{"formula": "delafossite InAgO2", "sg": "R-3m, #166", "case": "Sb_In center, 1 of 7 replaced", "xc": "hybrid DFT (HSE06)", "theoretical width of the largest electronic gap close to EF [eV]": 1.280, "theoretical HOMO-LUMO energy gap ΔEHL [eV]": 1.280, "lab value": "undoped InAgO2 (3-layer polytype, R-3m): band gap 2.1 eV (powder, diffuse reflectance)"}
{"formula": "CsKSb3", "sg": "Fmmm", "case": "neutral Sb vacancy (8-fold site), 30-atom cell, from the pure elements", "xc": "DFT (PBEsol)", "formation energy [eV]": 0.98}
{"formula": "MgSc5N6", "sg": "C2/m", "case": "(010) surface, 4.7 Å film", "xc": "PET-OMAD-S (machine-learned potential)", "surface energy γ [J/m2]": 3.14}
{"formula": "Cd4S3Se", "sg": "Pmn2_1, #31", "xc": "HSEsol", "theoretical width of the largest electronic gap close to EF [eV]": 1.865, "theoretical HOMO-LUMO energy gap ΔEHL [eV]": 1.865}
{"formula": "Pd3CoFe2", "sg": "P4/mmm, #123", "xc": "hybrid DFT (HSE06)", "net spin moment [μ_B/atom]": 1.62}
{"formula": "La4RuCu3", "sg": "Pmm2", "xc": "hybrid DFT (HSE06)", "ΔEf [eV/atom]": -0.22}
{"formula": "AlPt2", "sg": "Fm-3m, #225", "xc": "HISS", "near-Fermi-level density of states (DOS, window half-width ≈ 0.4 eV) [states/eV per atom]": 0.226}
{"formula": "NbTe2", "sg": "P63/mmc", "case": "sheet, 3 layers", "xc": "rVV10", "cleaving energy [J/m2]": 0.54}